Simulation summary

RuRh2Zn (space group P4/mmm) by r²SCAN → basal-plane ρλ 7.266 10⁻¹⁶ Ω m², (ρλ)_c 12.36 10⁻¹⁶ Ω m²
InScTe2 (space group C2/m, no. 12) by MS2 → electronic DOS in a window of about ±0.4 eV centered on the Fermi energy 0.319 states/eV per atom
α-GeTe (space group R3m), -2.4% biaxial strain in the (10-10) plane by r²SCAN (remark: without LO-TO splitting) → top zone-centre optical mode 163 cm-1 [experimental value: unstrained GeTe (rhombohedral, R3m): highest zone-centre phonon = 140 cm⁻¹ (A1 mode, Raman)]
CdMgSe2Te4Zn4 (space group C222, no. 21), [100]–[010] shear strain: +3.6% by SevenNet-0+D3(BJ) (machine-learned potential) → energy difference ΔE with respect to the unstrained lattice 1.912 meV per atom, shearing stress (τ) 0.593 GPa
Mg3Pd2Sr (space group P6/mmm, no. 191) by r²SCAN → V/N 22.0 A^3/atom
La2MgZnN (space group P4/mmm), at 4.5 GPa by GGA-PBEsol → V/N 20.7 A^3/atom
Al2Au2InNiTi3 (space group Amm2, no. 38) by GGA-PBEsol → formation energy -0.47 eV atom⁻¹
Rb2ZnGeSe4 (space group I-42m), -2% biaxial strain in the (100) plane by PET-MAD-S 1.6 (machine-learned potential) → energy difference ΔE with respect to the unstrained lattice 4.959 meV per atom, mean in-plane stress (negative in compression) -1.429 GPa
AgCl6I (space group Fm-3m, no. 225) by SevenNet-0 (machine-learned potential) → G_H 2.21 GPa, E_Hill 6.46 GPa, second-order elastic constant C11 29.36 GPa, second-order elastic constant C12 25.98 GPa, second-order elastic constant C44 2.65 GPa, ν_VRH 0.460
PPt5Sc (space group P4/mmm, no. 123) by GGA-PBEsol → formation energy -0.88 eV atom⁻¹
Ti5Cu (space group Cmmm), on the lattice of V5Cu by GGA-PBEsol → calculated band gap 0.00 eV
As2Ga5P2Sb (space group R3m, no. 160) by GGA-PBEsol → G_H 40.39 GPa, E_Hill 101.3 GPa, second-order elastic constant C11 127.2 GPa, second-order elastic constant C12 44.04 GPa, second-order elastic constant C13 33.71 GPa, second-order elastic constant C33 141.4 GPa
F6InSbV (space group P3, no. 143), under biaxial strain of +1% in the (0001) plane by r²SCAN+rVV10 → V/N 16.0 A^3/atom
HgNi (space group Pm-3m, no. 221), -2.25% biaxial (001) strain at constant perpendicular cell length by GGA-PBEsol → electronic DOS in a window of about ±0.2 eV centered on the Fermi energy 0.575 states/eV per atom, Fermi velocity averaged over the Fermi surface 5.740 10⁵ m/s, energy difference ΔE with respect to the unstrained lattice 15.18 meV per atom, mean in-plane stress (negative in compression) -7.912 GPa
Cs2CaO2 (space group P-3m1) by DD-RSH-CAM → calculated band gap 3.09 eV
Nb3Ta4 (space group P6/mmm, no. 191) by AM05 → electronic DOS in a window of about ±0.2 eV centered on the Fermi energy 0.977 states/eV per atom
BaAuAs (space group P-6m2) by HSE → V/N 27.5 A^3/atom
CdZn4S4Se (space group R3m) by r²SCAN → V/N 21.2 A^3/atom
BaSrV2O7 (space group C2) by GGA-PBEsol → calculated band gap 3.34 eV
AlAsB2P2 (space group Imm2, no. 44), P = 5 GPa by HSE → d_max from B to its first coordination shell 2.058 angstrom, volume change -3.564 %
AsGePZn (space group Cc, no. 9) by GLLB-SC → hole effective mass (harmonic mean over directions) 0.165 mₑ
AlCuPtRu (space group Pmmm, no. 47) by HSE (remark: without LO-TO splitting) → top zone-centre optical mode 311 cm-1
w-boron nitride, -1.5% axial strain in the [11-20] direction by rSCAN → calculated direct band gap 8.919 eV [experimental value: BN (hexagonal (layered), P63/mmc): smallest direct gap = 6.42 eV (film, 300 K, photocurrent excitation spectroscopy)]
antimony(III) fluoride (SbF3) (space group Ama2, no. 40), P = 2 GPa by r²SCAN+D3(BJ) (remark: without LO-TO splitting) → top zone-centre optical mode 572 cm-1
Au4PdSn (space group C2/m, no. 12), under biaxial strain of +2.25% in the (010) plane by r²SCAN+SOC → V/N 17.9 A^3/atom
Cu2FeGa4 (space group I4/mmm, no. 139), under biaxial strain of -2% in the (100) plane by GGA-PBEsol → V/N 13.4 A^3/atom
S8Sn3Zr (space group R-3m, no. 166) by optB86b-vdW → calculated direct band gap 0.727 eV
YCuSSe (space group P3m1) by DFT-LDA → calculated band gap 1.16 eV
CaLaIr (space group I4mm) by rMS-RPBEl → V/N 29.3 A^3/atom
CsPbSb (space group R3m, no. 160) by TASK → hole effective mass (harmonic mean over directions) 0.434 mₑ
Li2Pb (space group Cmcm, no. 63) by MACE-MPA-0 (machine-learned potential) → bulk elastic modulus 25 GPa
HfSiZr (space group P4/nmm, no. 129) by r²SCAN (remark: without LO-TO splitting) → top zone-centre optical mode 336 cm-1